Computed values

Crystal  Space group  Case  Theory  Remark  Result  measured
intermetallic MnCuNi2Al4  No. 123  -  HSE06  -  density of states within about 0.2 eV of the Fermi level 0.250 states/eV per atom; spin polarisation near the Fermi level -6.45 %; largest spin moment on one atom 3.422 μB  -
ordered Tl2S0.5Se0.5  No. 12  -2.4% (010) biaxial strain, out-of-plane dimension fixed  r2SCAN+rVV10  -  density of states within about 0.2 eV of the Fermi level 0.083 states/eV per atom  -
intermetallic NbCo  No. 166  -  HSE06  -  volume 15.3 Å³ per atom  -
zincblende magnesium selenide  -  -  r2SCAN  -  electron effective mass 0.21 electron masses  -
intermetallic SrPtGa6  No. 123  -  r2SCAN  -  density 7.505 g/cm³; mean distance to the nearest neighbour 2.649 Å; lattice constant a 4.377 Å; lattice constant c 8.095 Å; mean distance from the Ga site to its first shell of neighbours 2.783 Å  -
K2NiF4-type La2NiO4  -  -  r2SCAN+rVV10  -  largest spin moment on one atom 1.498 μB  La2NiO4 (phase not stated): ordered moment = 1.68 μB (for Ni, neutron diffraction)
CuF2  Cmce  on the lattice of AuF2  r2SCAN+D3(BJ)+SOC  -  largest spin moment on one atom 0.787 μB; largest orbital moment on one atom, in size 0.106 μB  unstrained CuF2 (monoclinic distorted rutile, P21/c): ordered moment = 0.75 μB (for Cu, neutron powder diffraction)
CdHgZn2S4  C2  -  HSE06  -  lattice constant a 8.040 Å; lattice constant b 11.21 Å; lattice constant c 5.686 Å; density 5.242 g/cm³; mean distance to the nearest neighbour 2.405 Å  -
intermetallic Mg5Zr4  No. 139  (110) biaxial strain, ε = -2%  r2SCAN  -  volume 22.3 Å³ per atom  -
intermetallic AuCu3  No. 25  -  HSE06  doubtful: it includes the strain energy of another functional's geometry  formation energy -0.02 eV per atom  AuCu3 (phase not stated): formation enthalpy = -6.84 kcal/mol (298.15 K)
ZnAl2SnN4 (zinc aluminum tin nitride)  No. 6  (001) biaxial strain, ε = +1%  LDA  -  volume 11.8 Å³ per atom  -
BaAg2SiTe3Se  Cmm2  -  LDA  doubtful: it includes the strain energy of another functional's geometry  formation energy -0.50 eV per atom  -